Calculated properties

compound & space group & system & theory & remark & result & measured \\
\hline
orthorhombic Ba$_{2}$In$_{2}$O$_{5}$ & - & uniaxial ε_[010] = +2%, ε$_{⊥}$ = 0 & r²SCAN & - & calculated band gap 1.36 eV & Ba2In2O5 (Ima2): optical gap = 2.94 eV (at an unstated temperature, by diffuse reflectance spectroscopy, on a polycrystal) \\
AuNiCo$_{6}$In$_{4}$ & P3m1, #156 & - & r²SCAN & - & density of states within about 0.4 eV of the Fermi level 0.653 states/eV per atom; spin polarisation near the Fermi level -53.31 %; largest spin moment on one atom 2.199 μB & - \\
Ag$_{2}$CuSn & P4/mmm, #123 & - & HSE & without LO-TO splitting & top optical phonon 154 cm⁻¹ & - \\
FePd6Sb & P4/mmm & +3% biaxial strain in the (001) plane, other dimensions held & r²SCAN & - & calculated band gap 0.00 eV & - \\
V$_{5}$Al$_{2}$C$_{3}$ & R-3m, #166 & - & SevenNet-l3i5 (machine-learned potential) & - & lowest optical phonon at the zone centre (negative if imaginary) 57.57 cm⁻¹ & - \\
InBiSi$_{2}$O$_{7}$ & C2, #5 & - & HSE & - & calculated band gap 4.64 eV & - \\
Pb$_{4}$CdS$_{5}$ & I4/mmm, #139 & - & r²SCAN & - & hole mass (harmonic mean over directions) 0.255 m_e; median energy of the optical transitions 3.546 eV & - \\
CTe$_{2}$ & P4$_{2}$/mnm, #136 & - & DD-RSH-CAM & - & calculated smallest direct gap 2.403 eV & - \\